Computed values

Compound & Space group & System & experimental value & Theory & Remark & Result \\
\hline
Cu$_{3}$Cr$_{4}$(PO$_{4}$)$_{6}$ & #2 & (01$\bar{1}$) facet, outermost layer O, subsurface a half-occupied layer of O, Cu and PO$_{2}$, from the bulk band edges & - & HSE & - & valence band maximum below the vacuum level 7.73 eV \\
WMn2B4 & Immm & neutral W vacancy, W-rich & - & r²SCAN & - & formation energy E$_{f}$ 0.24 eV \\
gallium(III) arsenide & - & diffusion of interstitial W, zinc-blende, q=+2, unpaired electrons: 2 & - & RPA+ on r2SCAN's orbitals & The search reached its limit of time before it had tried every likely hop, so a lower path is likelier than usual; If the spin changes on the way, to 4 unpaired electrons, the barrier in r2SCAN could be as low as 1.17 eV; If the spin changes on the way, to 4 unpaired electrons, the barrier in HSE06 could be as low as 1.24 eV & E$_{mig}$ for diffusion in three dimensions 1.68 eV \\
BiScMoO$_{6}$ & #163 & (0001) facet, outermost layer a half-occupied layer of Bi, subsurface 3 O, from the bulk band edges & - & HSE & - & valence band maximum below the vacuum level 5.34 eV \\
ordered Sn$_{0.5}$Ge$_{0.5}$O$_{2}$ & #65 & substitutional N impurity at the O site, 4h position, fractional coordinates 0.21, 0, 0.5 & - & r2SCAN with HSE06 band edges & further charges may be stable & ZPL (h⁺ capture at q = -1) 2.29 eV; lattice reorganization energy λ (h⁺ capture, initial q = -1) 0.94 eV; average phonon energy ⟨ħω⟩ for hole trapping at a defect of charge -1 57 meV; lower-bound estimate of the Huang–Rhys parameter S for hole trapping in charge state -1 16.3; classical hole capture barrier (q = -1) 0.49 eV; PL peak position for radiative hole capture by the -1 charge state 1.35 eV \\
Ca$_{2}$V$_{3}$O$_{8}$ & #12 & calcium–vanadium anti-site defect pair, charge: 0 & - & r2SCAN+U & - & total energy change on exchanging the positions of two nearby atoms 2.57 eV \\
W$_{2}$MoSe$_{2}$S$_{4}$ & #187 & substitutional F impurity at the Se site & - & r2SCAN+rVV10 with HSE06 band edges & - & full width at half maximum of the emission band at 300 K for hole capture at charge 0 0.32 eV \\
sulfuric anhydride & #14 & (10$\bar{1}$) facet, outermost layer O, subsurface S & - & r2SCAN+rVV10 & - & surface formation energy 0.14 J m⁻² \\
titanium sesquioxide & #2 & - & Ti2O3 (R-3c): volume = 10.53 Å³/atom (diffraction) & r2SCAN+U & - & atomic volume 10.8 Å³/atom \\
LiBa$_{2}$Fe$_{2}$N$_{3}$ & #15 & (110) facet, outermost layer N, subsurface Fe & - & r²SCAN & - & surface formation energy 0.91 J m⁻² \\
3R-AgRhO$_{2}$ & - & vacancy on the O sublattice, defect formation energy minimized over growth conditions & - & r2SCAN with HSE06 band edges & further charges may be stable & defect formation energy at the valence band maximum (q = 0) 1.41 eV \\
monoclinic HfO2 & P21/c & La on Hf's site next to Si on Hf's site & - & HSE & some electrons of La_Hf–Si_Hf(-3) may be the host's own & metastable (2-/3-) thermodynamic transition level above the valence band edge 5.15 eV; metastable (2-/3-) thermodynamic transition level below the conduction band edge 0.54 eV \\